We ran PBEsol on SrBeSbH (P3m1) (-1.5% axial strain in the [0001] direction) (remark: without LO-TO splitting) and found that its maximum zone-center phonon frequency (no LO-TO splitting) is 1475 1/cm. We ran GFN1-xTB (tight binding) on WNb3SSe7 (P3m1) (remark: doubtful: it relaxed to a cell whose proportions differ from the given one's by over 8%; without LO-TO splitting) and found that its maximum zone-center phonon frequency (no LO-TO splitting) is 315 1/cm. We ran MACE-MPA-0 (machine-learned potential) on Ca3CuAl3Si2 (P-62m) (remark: without LO-TO splitting) and found that its maximum zone-center phonon frequency (no LO-TO splitting) is 280 1/cm. When HfV2O4 (I4_1/amd) is calculated with PBEsol (remark: without LO-TO splitting), the maximum zone-center phonon frequency (no LO-TO splitting) is 671 1/cm. When CdScAsS (R3m) is calculated with HSE06 (remark: without LO-TO splitting), the maximum zone-center phonon frequency (no LO-TO splitting) is 339 1/cm. We ran SevenNet-l3i5 (machine-learned potential) on ordered In0.8Ga0.2As (Imm2) (remark: without LO-TO splitting) and found that its maximum zone-center phonon frequency (no LO-TO splitting) is 220 1/cm. In the lab, In0.8Ga0.2As (alloy, F-43m) shows a highest zone-centre phonon of 250 cm⁻¹ (far-infrared reflectivity). We ran PBEsol on A15 Mo3Sn (Pm-3n) (ε_biax = -1.6% in the (110) plane) (remark: without LO-TO splitting) and found that its maximum zone-center phonon frequency (no LO-TO splitting) is 261 1/cm. When ordered Hf0.5Zr0.5Hg (P4mm) is calculated with MACE-MPA-0 (machine-learned potential) (remark: without LO-TO splitting), the maximum zone-center phonon frequency (no LO-TO splitting) is 165 1/cm. We ran r2SCAN on cubic ZrN (remark: without LO-TO splitting) and found that its maximum zone-center phonon frequency (no LO-TO splitting) is 488 1/cm. When 3R-ScCuO2 (ε = -2.4% along [1-100], all other strain components zero) is calculated with r2SCAN (remark: without LO-TO splitting), the maximum zone-center phonon frequency (no LO-TO splitting) is 716 1/cm. When Sr6Ca2N4Se (R3m) is calculated with PET-MAD-S 1.6 (machine-learned potential) (remark: without LO-TO splitting), the maximum zone-center phonon frequency (no LO-TO splitting) is 435 1/cm. When SrCa2F6 (P-31m) (+1.6% biaxial strain in the (0001) plane, other dimensions held) is calculated with HISS (remark: without LO-TO splitting), the maximum zone-center phonon frequency (no LO-TO splitting) is 372 1/cm. We ran r2SCAN on Pb4Mg2S3Se3 (C2/m) (constrained to the Pb4Cd2S3Se3 lattice) (remark: without LO-TO splitting) and found that its maximum zone-center phonon frequency (no LO-TO splitting) is 227 1/cm. When CuAsS (P-3m1) (ε_biax = -1.6% in the (10-10) plane) is calculated with MACE-MPA-0 (machine-learned potential) (remark: without LO-TO splitting), the maximum zone-center phonon frequency (no LO-TO splitting) is 315 1/cm. When Sc2Se2Te (Immm) is calculated with PBEsol (remark: without LO-TO splitting), the maximum zone-center phonon frequency (no LO-TO splitting) is 253 1/cm. We ran r2SCAN on LiZrCu4 (F-43m) (+1.5% shear deformation between [110] and [001]) (remark: without LO-TO splitting) and found that its maximum zone-center phonon frequency (no LO-TO splitting) is 362 1/cm. When delafossite PdCoO2 (R-3m) (+1.6% biaxial strain in the (10-10) plane) is calculated with PBEsol (remark: without LO-TO splitting), the maximum zone-center phonon frequency (no LO-TO splitting) is 651 1/cm. Experimentally, unstrained PdCoO2 (delafossite, R-3m) has a highest zone-centre phonon of 730 cm⁻¹ (single crystal). When ordered In0.25Ga0.75N (R3m) (+1.5% shear deformation between [1-100] and [11-20]) is calculated with PBEsol (remark: without LO-TO splitting), the maximum zone-center phonon frequency (no LO-TO splitting) is 710 1/cm. We ran PBEsol on Be4SeO7 (F-43m) (remark: without LO-TO splitting) and found that its maximum zone-center phonon frequency (no LO-TO splitting) is 1047 1/cm. We ran HSE06 on CuIr3 (Cmmm) (remark: without LO-TO splitting) and found that its maximum zone-center phonon frequency (no LO-TO splitting) is 224 1/cm. When HgBe3S2Se2 (Pmm2) (+1.6% (001) biaxial strain, out-of-plane dimension fixed) is calculated with r2SCAN (remark: without LO-TO splitting), the maximum zone-center phonon frequency (no LO-TO splitting) is 577 1/cm. When ordered Cd0.875Zn0.125Te (P3m1) is calculated with PET-MAD-S 1.6 (machine-learned potential) (remark: without LO-TO splitting), the maximum zone-center phonon frequency (no LO-TO splitting) is 184 1/cm. When HfCoZn (Cmcm) is calculated with r2SCAN (remark: without LO-TO splitting), the maximum zone-center phonon frequency (no LO-TO splitting) is 265 1/cm. When W3Pd (Pm-3n) is calculated with PET-OMat-S (machine-learned potential) (remark: without LO-TO splitting), the maximum zone-center phonon frequency (no LO-TO splitting) is 232 1/cm.